DFT results

We ran TASK on Al₃As₃Ga₄Sb₄ (Imm2, no. 44) and found that its theoretical direct gap Eg,dir is 1.319 eV. When B8 magnesium telluride is calculated with HSE06+D3, the theoretical direct gap Eg,dir is 2.872 eV and the relative energy E_rel (reference: P3̄m1 structure) is -40.87 meV/atom. Experiment gives MgTe (F-43m) a band gap of 3.6 eV. We ran HSE06 hybrid DFT on Hg₂Te₃Zn (Cmc2₁, no. 36) (lattice fixed to that of CdHg₂Te₃) and found that its theoretical direct gap Eg,dir is 0.392 eV. We ran WC on AsB₄BiSb₂ (Amm2, no. 38) ((001) biaxial strain, ε∥ = +1.6%, ε⊥ = 0) and found that its theoretical direct gap Eg,dir is 0.343 eV. When Cl₃CsGa (Fm3̄m, no. 225) is calculated with WC, the theoretical direct gap Eg,dir is 2.324 eV. We ran DFT (PBEsol) on wurtzite-stannite copper cadmium germanium sulfide (+1% biaxial strain parallel to (010)) and found that its theoretical direct gap Eg,dir is 0.419 eV. In the lab, unstrained Cu2CdGeS4 (orthorhombic, Pmn21) shows a band gap of 2.05 eV. We ran DD-RSH-CAM on SrPb2Te3 (P-3m1) and found that its theoretical direct gap Eg,dir is 1.597 eV. We ran revPBE0 on zirconium pentatelluride (Cmcm, no. 63) (+1.5% uniaxial strain parallel to [001]) and found that its theoretical direct gap Eg,dir is 0.531 eV. As measured, unstrained ZrTe5 (orthorhombic Cmcm) has a band gap of 0.01 eV (single crystal, 2 K, magneto-optical transmission). We ran HSE03 on CsHPb (P2₁/m, no. 11) and found that its theoretical direct gap Eg,dir is 0.650 eV. When MgGeTeO6 (P312) is calculated with WC, the theoretical direct gap Eg,dir is 2.745 eV. We ran DFT (PBEsol) on CuNbO₃ (P2₁/c, no. 14) and found that its theoretical direct gap Eg,dir is 0.858 eV. Measurements on CuNbO3 (C2/m) find a smallest direct gap of 2.09 eV (powder, diffuse reflectance). When Li₂Se₃Si (Cmc2₁, no. 36) is calculated with HSE06 hybrid DFT, the theoretical direct gap Eg,dir is 3.507 eV and the median optical transition energy is 7.262 eV. We ran DFT-LDA on BaCa3O12 (C2) and found that its theoretical direct gap Eg,dir is 2.350 eV. We ran HSEsol on Bi₂CN₂O₂ (P3̄m1, no. 164) and found that its theoretical direct gap Eg,dir is 3.196 eV and its median optical transition energy is 6.389 eV. We ran PBEsol+U+SOC on Al₃CuP₂S₂ (P4̄m2, no. 115) and found that its theoretical direct gap Eg,dir is 1.737 eV. When AlGaInSb₃ (Cm, no. 8) is calculated with evGW0@r²SCAN (remark: doubtful: the k-mesh, or the interpolation on it, may be too coarse), the theoretical direct gap Eg,dir is 1.204 eV.